monoclinic ordered Ta₀.₅Nb₀.₅O₂ (P2/c); HSE06; calculated band gap: 0.1 eV
orthorhombic La₅Bi₂Sb₂ (Cmce); r²SCAN+rVV10; calculated band gap: 0.0 eV
AlAsS4 (I222); HSE06; calculated band gap: 2.9 eV
purpurite (MnPO₄); GW (G0W0@r²SCAN); calculated band gap: 3.0 eV
triclinic LiPdO₂ (P-1); HSE06; calculated band gap: 1.3 eV
CsCoPu2S4 (Cmcm); HSE06; calculated band gap: 0.7 eV
orthorhombic SnTe₂Se (Cmcm); HSE06; calculated band gap: 0.0 eV
trigonal Sn₃Sb₂Se₆ (P-3); HSE06; calculated band gap: 0.0 eV
tetragonal K₂MgCoF₆ (P4/mmm); r²SCAN+U; calculated band gap: 3.9 eV
orthorhombic Sr₂YInTe₅ (Cmc2₁); r²SCAN+rVV10; calculated band gap: 1.3 eV
monoclinic CeY₃S₆ (P2₁/m); HSE06; calculated band gap: 1.9 eV
Ba4Ag2Zn (I4/mmm); r²SCAN; calculated band gap: 0.0 eV
monoclinic C₁₄H₁₄CoO₇ (C2/c); HSE06; calculated band gap: 3.6 eV
hexagonal Sr₃BiN (P6₃/mmc); HSE06; calculated band gap: 0.9 eV [lab value: Sr3BiN (Pm-3m): band gap = 0.89 eV (powder, diffuse reflectance)]
orthorhombic Dy₅Pd₂In₄ (Pbam); r²SCAN (remark: 4f levels left out); calculated band gap: 0.0 eV
Rh2O3 (R-3c); GW (G0W0@r²SCAN); calculated band gap: 1.6 eV [lab value: band gap = 1.4 eV (I)]
ZnCl2 (P21/c); HSE06; calculated band gap: 5.6 eV
monoclinic Ga₂TiO₅ (P2₁); HSE06; calculated band gap: 4.8 eV
Cu2HgSnTe3Se (Cm); HSE06; calculated band gap: 0.3 eV
orthorhombic NaZnMoO₄(OH) (Pnma); HSE06; calculated band gap: 4.7 eV
tetragonal Sr₂Pt₄ZnIn₃ (P-4m2); r²SCAN; calculated band gap: 0.0 eV
tetragonal Sr₂RuN₂ (I4/mmm); r²SCAN; calculated band gap: 0.0 eV
Ag2NiCl6 (Pnnm); HSE06; calculated band gap: 0.5 eV
higher manganese silicide Mn₄Si₇; HSE06; calculated band gap: 0.9 eV [lab value: band gap = 0.6 eV (from intrinsic conduction above 500 C, compositions MnSi1.73 to MnSi1.75)]